Compound, Symmetry, System, measured, Functional, Remark, Result
Cs2Se3, Cmc2_1, -, -, r2SCANh, -, computed minimum vertical gap between the valence and conduction bands 1.73 eV; crystallographic density Dx 4.27 g/cc; energy relative to competing phases -40 meV/atom
InO, I4/mmm, -, -, HSE, -, ΔEf -1.37 eV/atom
Ga3Mg3Li, C2/m, -, -, "r2SCAN, from the Fermi surface", -, average plasma frequency 4.88 eV
Co6FeMn, P4/mmm, -, -, GGA-PBEsol, -, "phonon-limited electrical resistivity at room temperature in the lowest-resistivity direction 6.21 μΩ cm; average current spin polarisation with electron–phonon scattering alone 91 %; abs(mean current spin polarization), e–ph scattering only 91 %; maximum current spin polarization in any direction (electron–phonon scattering only) 91 %"
Al9Pt3Na2 (3 1 0) surface, Cmcm, -, -, r²SCAN, -, γ_surf 1.18 J/m2
Ba2Ge, Pnma, -, volume = 38.42 Å³/atom (diffraction), r²SCAN, -, cell volume per atom 39.0 Å^3/atom
zinc-blende magnesium telluride, -, -, MgTe (P63mc): volume = 32.42 Å³/atom (diffraction), r²SCAN, -, cell volume per atom 33.8 Å^3/atom
scheelite-type calcium molybdate, I4_1/a, -, "band gap = 3.79 eV (tetragonal scheelite, powder, UV-vis diffuse reflectance)", HSE, -, computed minimum vertical gap between the valence and conduction bands 4.88 eV; computed energy gap including spin-orbit interaction 4.88 eV
GaBaGe, P6_3/mmc, -, -, r²SCAN, -, magnetic moment per atom 0.00 μB/atom
BiTiNbO6, Pna21, -, -, HSEsol, -, computed bandgap 3.62 eV
Al4Se3S2, C2/m, -, -, linear response in r2SCAN, -, electron-phonon coupling strength 0.38
Cd2Hg2MgTe5, R3m, -, -, HSE, -, computed minimum vertical gap between the valence and conduction bands 0.79 eV
Mn2LaP2, I4/mmm, -, -, r²SCAN, -, ΔEf -1.05 eV/atom
IrVHf, Imma, -, -, "the Boltzmann equation for a metal (on r2SCAN's electron-phonon coupling, with PBEsol's spin-orbit correction)", -, "electronic mean free path ℓ at room temperature from r²SCAN, with any spin–orbit coupling correction included 5.0 nm; electron-phonon resistivity ρe-ph at room temperature 29.11 μΩ cm; ρ(300 K) for 8 nm × 8 nm wire (r2SCAN, SOC-corrected where applicable) 36.9 μΩ cm; Drude momentum relaxation time of electrons at room temperature in r2SCAN, with any spin-orbit coupling correction included 11.4 fs; ρ_max/ρ_min over directions (r2SCAN, SOC-corrected where applicable) 1.55; minimum over directions of the phonon-limited resistivity ρ at room temperature (r2SCAN, with SOC correction if any) 25.36 μΩ cm"
PrNHCl, Pnma, -, -, BSE on r2SCAN, -, linear dichroism in N K-edge XAS 1.94 Mb; BSE depth of the lowest-energy N K-edge XAS peak below the CBM 0.0 eV
TiHf2O6, P4_2/mnm, -, -, r2SCANh, -, ΔEf -3.63 eV/atom
InIr2B2, Cmmm, -, -, "r2SCAN, from the Fermi surface", -, average plasma frequency 5.72 eV
Zn4Se3S, R3m, -, -, DD-r2SCANH with spin-orbit coupling, -, DD-r²SCANH Eg(min. direct) − Eg(fundamental) 0.00 eV
Bi5Sc6Te, C2/m, -, -, r2SCAN+rVV10, -, shear modulus G 39 GPa; tensile modulus 99 GPa
Al4SmSr, F-43m, -, -, r²SCAN, 4f moments left out, magnetic moment per atom 0.00 μB/atom
Ni3Ca2O8, C2/m, temperature: 300, -, Boltzmann equation in the hybrid HSE06, -, "average lattice thermal conductivity at room temperature from the Boltzmann transport equation (HSE06) 20.94 W/(m·K); min. principal κL (300 K, BTE, HSE06) 14.78 W/(m·K); max-to-min anisotropy ratio of the phonon thermal conductivity at room temperature from HSE06 BTE calculations 1.73; average phonon broadening relative to mode frequency at room temperature from the BTE with the HSE06 hybrid functional 0.63 %; κC/(κP + κC) at room temperature (phonon BTE, HSE06) 1.13 %"
Sn2Cu5Te7, C2, -, -, r2SCAN+rVV10, -, crystallographic density Dx 6.23 g/cc; energy relative to competing phases -21 meV/atom; cohesive energy Ec 3.38 eV/atom; density of states at the Fermi energy 0.28 per eV per atom
BaZn3Al2, Cmcm, -, -, r²SCAN, -, ΔEf -0.25 eV/atom
CoNb4Ge, P4/mcc, -, -, GGA-PBEsol, -, crystallographic density Dx 8.73 g/cc; energy relative to competing phases 34 meV/atom; density of states at the Fermi energy 0.89 per eV per atom
PtY3O, Cmcm, -, -, r²SCAN, -, cell volume per atom 20.7 Å^3/atom
tetradymite-type Bi2Te2Se, -, -, "Bi2Te2Se (alloy, R-3m): bulk modulus = 38.3 GPa (synchrotron powder diffraction)", r2SCAN+rVV10, -, incompressibility 30 GPa
Zr6ON2, P4_2/mnm, -, -, r²SCAN, -, ΔEf -1.57 eV/atom
SrAl2S4, Fddd, -, -, "r2SCANh, of the electrons alone, at long wavelengths", -, n_max − n_min 0.106; index of refraction (n) 2.038
Ga2ZnGeN4, Pmn2_1, "temperature: 300, grain: 20", -, Boltzmann equation in PBEsol, -, "isotropic average of κph at room temperature from the Peierls-Boltzmann equation at the PBEsol level 92.60 W/(m·K); lattice thermal conductivity along the least conductive direction at room temperature (BTE, PBEsol) 89.20 W/(m·K); lattice thermal conductivity anisotropy κ_max/κ_min at room temperature (PBEsol, BTE) 1.09; phonon ⟨Γ/ω⟩ at room temperature (PBEsol, BTE) 0.43 %; relative contribution of phonon coherences to the lattice thermal conductivity at room temperature (BTE, PBEsol) 0.23 %; κl,avg (300 K, grain size 20 nm, BTE/PBEsol) 9.67 W/(m·K)"
Cs6RbP, C2/c, -, -, r²SCAN, the magnetic order is undecided, highest magnetic moment on any atom 0.04 Bohr magnetons; magnetization 0.01 T; unsigned degree of spin polarisation at EF 15 %
Cd4OS3 (1 0 0) surface, Pmn2_1, -, -, r²SCAN, -, γ_surf 0.49 J/m2
ZnZr4Si, P4/mcc, -, -, r²SCAN, -, crystallographic density Dx 6.42 g/cc; energy relative to competing phases 23 meV/atom; cohesive energy Ec 5.31 eV/atom; density of states at the Fermi energy 0.97 per eV per atom